Calculated properties

1. Zr2HfSnTe8 (P2/m), sheet, 2 layers: PBE+D3(BJ) D(E) averaged from about 0.2 eV below to about 0.2 eV above EF 0.329 states/eV per atom
2. ordered AlTa0.75Nb0.25Te4, two-dimensional (2D) nanosheet: PET-MAD-S 1.6 (machine-learned potential) alloy formation energy referenced to the corresponding AlNbTe4 and AlTaTe4 sheets -13.78 meV atom⁻¹
3. Si2C (Fd-3m), (001) surface, 8.1 Å film: non-SCC DFTB (tight binding) surface energy 0.53 J m⁻²
4. ordered PbSe0.5S0.5 (P4/mmm, #123): PET-OMAD-S (machine-learned potential) frequency of the highest optical mode at Γ in the computed cell 92.47 cm^-1, ΔH_mix relative to PbS (Fm-3m) and PbSe (Fm-3m) 11.04 meV atom⁻¹
5. ordered Al0.4In0.6P0.6Sb0.4 (Cm, #8): r2SCAN average distance between In and its 4 nearest neighbours 2.647 Å, average distance between Al and its 4 nearest neighbours 2.531 Å
6. ordered W0.5Mo0.5C (P-6m2, #187): PBEsol cell volume per atom 10.2 Å3/atom
7. YSc2InN4 (I-4m2): PET-OMat-S (machine-learned potential) frequency of the lowest Γ-point optical mode (negative values denote imaginary frequencies) 115.2 cm^-1
8. NaCl-type CaSe (1 1 0), 12.5 Å thin film: PBE0@PBE theoretical minimum direct energy gap 3.667 eV [observed: bulk CaSe (Fm-3m): smallest direct gap = 4.9 eV]
9. WReO6 (P4/mmm), V substituting for W, 1 in 4: r2SCAN (remark: doubtful) D(E) averaged from about 0.4 eV below to about 0.4 eV above EF 0.155 states/eV per atom
10. BaPS3 (P21/c, #14): PBEsol0 theoretical largest gap near EF 4.915 eV, theoretical gap between the highest occupied and lowest unoccupied levels 4.915 eV [observed: band gap = 4.3 eV (powder, 295 K, UV-vis diffuse reflectance)]
11. YRe2SiC (Cmcm, #63): PW91 D(E) averaged from about 0.4 eV below to about 0.4 eV above EF 0.509 states/eV per atom
12. 1T-HfS2 (P-3m1, #164), two-dimensional (2D) nanosheet, 1 layer thick: HSE06@PBE valence band maximum below the vacuum level 6.89 eV
13. alpha-Si3N4, C substituting for N (site 4 of 4), substituted fraction x = 1/16: PBE net spin magnetization integrated over the cell 0.999 μB, max. atomic spin moment ms 0.363 μB
14. Hf4CN3 (I4/mmm, #139), B substituting for N (site 2 of 2), 6.67% B doping: WC D(E) averaged from about 0.4 eV below to about 0.4 eV above EF 0.233 states/eV per atom
15. ordered Cd0.5Zn0.5Cl2 (C2/m, #12), two-dimensional (2D) nanosheet, 1 layer thick: PBE+D3 (remark: doubtful: it includes the strain energy of another functional's geometry) formation energy -1.13 eV/atom
16. Cd2SnO4, thin (010)-oriented layer, about 10 Å thick, with germanium in place of the outermost cadmium: HSE06 valence band maximum below the vacuum level 6.71 eV